compound  symmetry  system  theory  remark  result  observed
Ca<sub>2</sub>V<sub>2</sub>O<sub>7</sub> (calcium pyrovanadate)  #2  ε<sub>biax</sub> = +1% in the (001) plane  GGA-PBEsol  -  computed direct gap E<sub>g</sub>,dir 2.874 eV  unstrained Ca2V2O7 (P-1): band gap = 2.67 eV (powder, UV-visible absorption edge)
SiC (silicon carbide)  #136  uniaxial strain ∥ [100]: -3%  PBE0  -  computed energy band gap 3.66 eV  unstrained SiC (P63mc): band gap = 3.33 eV (optical)
CoCr<sub>2</sub>SnO<sub>6</sub>  #146  -  MACE-MPA-0 (machine-learned potential)  without LO-TO splitting  ω<sub>max</sub>(Γ) 645 1/cm  -
BeGa<sub>2</sub>Te<sub>3</sub>Se  #1  -  PBEsol+D3  -  CBM effective mass 0.23 m0  -
Ta<sub>2</sub>CoAl<sub>3</sub>  #166  uniaxial strain ∥ [11-20]: -0.5%  HSE06 hybrid DFT  -  minimum optical phonon frequency ω<sub>min</sub> at the Γ point (imaginary modes negative) 108.4 1/cm  -
ScZr3Ge2  P-4m2  -  r2SCAN meta-GGA  -  ΔE<sub>f</sub> -0.72 eV per atom  -
LaCoAl<sub>5</sub>  #123  under 3 GPa  GGA-PBEsol  -  DOS near E<sub>F</sub> (about ±0.2 eV) 0.271 states/eV per atom  -
AgMnAlTe3  Cm  -  HSE06 hybrid DFT  not the ground state  magnetization M 0.83 μB per atom  -